DFT results

Calculations on Nb4CN2(1 0 0) surface (space group I4/mmm) (4.4 Å film) with PET-OMAD-S (machine-learned potential) yield a surface energy of 1.71 J/m².
Calculations on a neutral vacancy on the Si sublattice (next to 2 Ge and 2 Si) in SiGe (space group Cm) (30-atom cell, Ge-rich) with optB86b-vdW (remark: doubtful: it includes the strain energy of another functional's geometry) yield a formation energy of 2.69 eV.
Calculations on ThSi2-type BaGe2 (space group I41/amd) with PET-MAD-S 1.6 (machine-learned potential) yield a volume of 28.0 Å³ per atom. In the lab, BaGe2 (I41/amd) shows a volume of 27.76 Å³/atom (diffraction).
Calculations on 4H-Cu (space group P63/mmc) with PET-OMAD-S (machine-learned potential) yield a volume of 11.3 Å³ per atom. When Cu (Fm-3m) is measured, the volume is 11.60 Å³/atom (diffraction).
Calculations on Se-site Te (next to 3 Cd and 1 Zn) in ZnCdSe2 (space group P3m1) (1 in 18) with hybrid DFT (HSE06) yield a computed widest gap near the Fermi level of 1.615 eV and a computed gap between filled and empty levels of 1.615 eV. In experiments on undoped ZnCdSe2 (alloy, F-43m), the band gap is 2.1 eV (experimental value quoted from Adachi's 2009 compilation).
Calculations on Si-site Sb in SiSn (space group R-3m) (1 in 14) with DFT (LDA) yield a density of states within about 0.4 eV of the Fermi level of 0.255 states/eV per atom.
With r2SCAN+rVV10, we obtain for a neutral Al-on-In antisite defect in InAlZnSe4 (space group I-4) (35-atom cell, from the pure elements) (remark: doubtful: it includes the strain energy of another functional's geometry) a formation energy of -0.73 eV.
With PW91, we obtain for Al2Ru4NbTi (space group R-3m) (remark: doubtful) a density of states within about 0.4 eV of the Fermi level of 0.463 states/eV per atom.
With DFT (r2SCAN), we obtain for the (11-20) surface of InGa3P4 (space group P3m1) (5.9 Å film) an ionization potential of 5.81 eV.
Calculations on a neutral vacancy on the Se sublattice (site 1 of 2) in SnSSe (space group P3m1) (24-atom cell) with rev-vdW-DF2 yield a net spin moment of the cell of 0.097 μB and a largest spin moment on one atom of 0.014 μB.
Calculations on WMoInCsO8 (space group P3m1) with PBE0 yield a computed widest gap near the Fermi level of 6.462 eV and a computed gap between filled and empty levels of 6.462 eV.
Calculations on AlGaIn2Sb2As2 (space group Pmm2) with PET-OMat-S (machine-learned potential) yield a bulk modulus of 47 GPa.
With AM05, we obtain for neutral interstitial B in antifluorite Mg2Ge (24-atom cell) (remark: doubtful) a net spin moment of the cell of 0.004 μB and a largest spin moment on one atom of 0.002 μB.
With DFT (PBE), we obtain for the (100) surface of GeSiO4 (space group Cmmm) (6.1 Å film) a surface energy of 0.73 J/m².
With DFT (LDA), we obtain for TaBiSe4 (space group Cm) a density of states within about 0.2 eV of the Fermi level of 0.356 states/eV per atom.
With PBE+D3(BJ), we obtain for a sheet of BaSnF4 (space group P4/nmm) (2 layers) a cleavage energy of 0.27 J/m².